Calculated properties

AlAgO2 (P6_3/mmc) (under biaxial strain of +4.5% in the (0001) plane, other dimensions fixed) was studied in SCAN, where its calculated direct band gap equals 3.003 eV.
Within LDA, SnGe2N4 (Imma) is found to have an effective mass of electrons of 0.13 m0.
Within r²SCAN, a 2D sheet of SnZrSe4 (uniaxial strain εyy = +0.5%, y in-plane and ⊥ shortest lattice vector) is found to have a calculated energy gap of 0.0 eV.
Within rev-vdW-DF2, Mo2SeS3 (P3m1) (-0.8% biaxial strain in the (0001) plane) is found to have a direction-averaged hole mass mh (harmonic mean) of 0.907 m0, an E(ε) − E(0) of 2.109 meV atom⁻¹ and a mean biaxial stress (tension positive) of -2.124 GPa.
SnAu (Pnma) was studied in r²SCAN (remark: doubtful: it includes the strain energy of another functional's geometry), where its formation energy per atom equals -0.1 eV/atom. In the lab, SnAu (hexagonal, P63/mmc) shows a formation enthalpy of -30.5 kJ/mol (298 K).
MnFe2Si (R-3m) was studied in PBE (remark: doubtful), where its mean atomic volume equals 11 Å³ per atom. In the lab, MnFe2Si (Fm-3m) shows a volume of 10.92 Å³/atom (diffraction).
stannite SnZnAg2S4 ([110]–[001] shear strain: +3.6%) was studied in SevenNet-l3i5+D3(BJ) (machine-learned potential), where its E(ε) − E(0) equals 1.807 meV atom⁻¹ and its τ_shear equals 0.710 GPa.
Within PBE+U, Ni7LaGd (R-3m) is found to have a maximum site-projected spin moment of 6.950 Bohr magnetons.